Simulation summary

r²SCAN predicts that Fe4 Mn1 Pt1 [Cmmm] has a V/N of 13 Å³/atom.

MACE-MPA-0 (machine-learned potential) gives Mo4 Ni3 Ru3 [P3m1] a V/N of 14 Å³/atom.

PET-MAD-S 1.6 (machine-learned potential) gives Pd5 Si1 [Cmmm] a V/N of 15 Å³/atom.

GGA-PBEsol predicts that Ag1 Au2 Ba4 Bi1 [R3m] (R3m-ordered, unlike-pair fraction 50%) has a V/N of 33 Å³/atom.

r²SCAN predicts that C2 Si1 Ti3 V1 [Cmcm] has a V/N of 12 Å³/atom.

MS-PBEl predicts that Hg2 Pd1 Zr1 [P4/mmm] has a V/N of 20 Å³/atom.

mBEEF predicts that Ga2 O8 Sb1 Ta1 [Cmmm] (pressurized to 6 GPa) has a V/N of 11 Å³/atom.

HSE06 predicts that Mg3 Pb3 S1 Se5 [P3m1] has a V/N of 24 Å³/atom.

r2SCAN+rVV10 gives C7 Ge2 Si3 [Amm2] (pressurized to 2 GPa) a V/N of 13 Å³/atom.

Measurements on NbC (Fm-3m) find a volume of 11.16 Å³/atom (diffraction). AM05 gives rock-salt niobium monocarbide a V/N of 11 Å³/atom.

MACE-MPA-0 (machine-learned potential) gives Cu1 Zn7 [R-3m] (remark: doubtful) a V/N of 14 Å³/atom.

As measured, Cu1 F1 Se1 Sr1 (P4/nmm) has a volume of 18.25 Å³/atom (diffraction). r2SCAN+D3(BJ) predicts that Cu1 F1 Se1 Sr1 [P4/nmm] has a V/N of 18 Å³/atom.

GGA-PBEsol gives Al1 Mo3 Pt12 [P4/mmm] a V/N of 15 Å³/atom.

In experiments on CaSc2O4 (Pnma), the volume is 12.20 Å³/atom (diffraction). r²SCAN predicts that calcium scandate [Fd-3m] has a V/N of 13 Å³/atom.

r²SCAN gives Sr2AuZn [P21/m] (-0.75% biaxial strain in the (001) plane) a V/N of 30 Å³/atom.

r²SCAN gives Ca1 Pt3 Sc2 [P4/mmm] a V/N of 19 Å³/atom.

r²SCAN gives Cu2 Li1 Sc4 Zn1 [R-3m] a V/N of 18 Å³/atom.

SevenNet-l3i5 (machine-learned potential) predicts that Al5 As1 In1 Sb5 [P3m1] has a V/N of 30 Å³/atom.

SevenNet-l3i5 (machine-learned potential) predicts that Fe5 Ti1 [F-43m] has a V/N of 12 Å³/atom.

PET-OMat-S (machine-learned potential) predicts that F6 Ni1 Ru1 [P312] has a V/N of 12 Å³/atom.

GGA-PBEsol predicts that Ag5 Al4 Co1 [P4/mmm] has a V/N of 16 Å³/atom.

GGA-PBEsol predicts that Ga2 Mg3 Pd4 [P-3m1] (biaxial ε∥ = -2.4%, (0001) plane) has a V/N of 15 Å³/atom.

Measurements on Al (Fm-3m) find a volume of 16.41 Å³/atom (diffraction). HSE06 gives Al [R-3m] a V/N of 16 Å³/atom.

Measurements on unstrained SeO2 (P42/mbc) find a volume of 14.75 Å³/atom (286 K, diffraction). HSE06+D3 gives selenium(IV) oxide [Pmc21] (biaxial ε∥ = -2%, (010) plane) a V/N of 14 Å³/atom.

r2SCAN+rVV10 predicts that Al2 O6 Sr1 Zr1 [R32] has a V/N of 10 Å³/atom.

GGA-PBEsol gives Ni4 Pt7 [P-1] a V/N of 14 Å³/atom.

r²SCAN predicts that Al3 Pd1 Sr1 [I4mm] has a V/N of 21 Å³/atom.

PET-OMat-S (machine-learned potential) gives Ge1 Si1 [Cm] a V/N of 24 Å³/atom.

GGA-PBEsol predicts that Au6 In1 Sr2 [Fm-3m] (pressurized to 1 GPa) has a V/N of 23 Å³/atom.

HSE06 predicts that Co1 Nb2 Ni1 Si2 [R-3m] has a V/N of 15 Å³/atom.

r²SCAN gives As4 B3 Bi2 Ga3 [P3m1] a V/N of 21 Å³/atom.

GGA-PBEsol predicts that Nb1 W1 [Amm2] (+0.8% uniaxial strain parallel to [001]) has a V/N of 16 Å³/atom.